DFT results

Experiment gives undoped GaP0.6As0.4 (alloy, F-43m) a band gap of 2.1 eV (300 K). A neutral P monovacancy (V_{P}) (site 2 of 2) in ordered GaP0.6As0.4 (space group Imm2) (simulation box of 50 atoms) was studied in DD-r2SCANH (remark: doubtful), where its calculated widest DOS gap near the Fermi level E_F equals 0.626 eV.
Within HSE06, a neutral Sn monovacancy (V_{Sn}) (next to 3 S and 3 Se) in a sheet of Sn2PtS4Se2 (simulation box of 27 atoms) is found to have a calculated widest DOS gap near the Fermi level E_F of 1.306 eV and a calculated energy separation between the highest filled and lowest empty states of 1.306 eV.